DFT results

formula; space group; measured; functional; volume per atom [Å³ per atom]
AlGeS; R-3m; -; r2SCAN+rVV10; 22.1
SiO2; P6222; volume 13.23 Å³/atom (diffraction); DFT-r2SCAN; 13.7
GaAl3N4; Pmn21; -; DFT-r2SCAN; 10.7
Ba3ThSe5S2; Imm2; -; r2SCAN+rVV10; 30.8